{"formula": "HfSnS2Se2", "case": "2D form, uniaxial strain of +1.5% parallel to the shortest primitive vector, no Poisson relaxation", "xc": "HSEsol", "calculated band gap [eV]": 0.33}
{"formula": "monoclinic CuCrWS4", "sg": "No. 10", "xc": "GGA-PBE", "formation energy [eV/atom]": -0.42}
{"formula": "trigonal Co2NiSi6", "sg": "No. 164", "xc": "PET-OMat-S (machine-learned potential)", "volume [Å³/atom]": 12.9}
{"formula": "tetragonal NaLaHf2O6", "sg": "No. 121", "case": "biaxial ε∥ = -2%, (110) plane", "xc": "r²SCAN", "calculated smallest direct gap [eV]": 4.547}
{"formula": "Bi2Al4O9", "sg": "Pbam", "case": "+2% biaxial strain in the (001) plane, other dimensions held", "xc": "GGA-PBEsol", "calculated band gap [eV]": 2.81}
{"formula": "InGa2Al3N6", "sg": "Cm", "xc": "PET-OMat-S (machine-learned potential)", "volume [Å³/atom]": 11.8}
{"formula": "monoclinic TiSnS4", "sg": "No. 10", "xc": "LDA", "density of states within about 0.2 eV of the Fermi level [states/eV per atom]": 0.191}
{"formula": "tetragonal YbZrS2F2", "sg": "No. 99", "xc": "GGA-PBEsol", "density [g/cm³]": 7.107, "mean distance to the nearest neighbour [Å]": 2.420, "lattice constant a [Å]": 3.604, "lattice constant c [Å]": 6.591, "mean distance from the Yb site to its 9 nearest neighbours [Å]": 2.581}
{"formula": "tetragonal Hf3Zr2O10", "sg": "No. 139", "case": "biaxial ε∥ = +3%, (001) plane", "xc": "GGA-PBEsol", "remark": "doubtful: two programs disagree under PBEsol", "energy relative to the unstrained cell [meV/atom]": 35.59}
{"formula": "tetragonal Pb2CaCl6", "sg": "No. 139", "xc": "GGA-PBE", "volume [Å³/atom]": 30.6}
{"formula": "21R-SiC", "sg": "No. 160", "xc": "MACE-MPA-0 (machine-learned potential)", "volume [Å³/atom]": 10.6, "experimental value": "SiC (P3m1): volume 10.34 Å³/atom (diffraction)"}
{"formula": "monoclinic Gd2Pd9Ge3", "sg": "No. 15", "xc": "PBE+U", "largest spin moment on one atom [μB]": 6.900}
{"formula": "monoclinic Sn2GeSi", "sg": "No. 6", "xc": "revPBE", "remark": "doubtful: it includes the strain energy of another functional's geometry", "formation energy [eV/atom]": 0.10}
{"formula": "rhombohedral In2GaAlO6", "sg": "No. 146", "xc": "GGA-PBE", "elastic constant C13 [GPa]": 85.61, "elastic constant C33 [GPa]": 230.8, "elastic constant C44 [GPa]": 67.80, "Poisson's ratio (Hill average)": 0.290, "longitudinal speed of sound in a polycrystal [km/s]": 6.494, "transverse speed of sound in a polycrystal [km/s]": 3.530}
{"formula": "FeBr2", "case": "sheet, on the lattice of CuBr2", "xc": "optB88-vdW", "remark": "doubtful", "density of states within about 0.2 eV of the Fermi level [states/eV per atom]": 1.003}
{"formula": "CoNiO4", "sg": "R-3m", "case": "-4.5% uniaxial strain along [11-20]", "xc": "PBE+D3(BJ)", "volume [Å³/atom]": 9.9}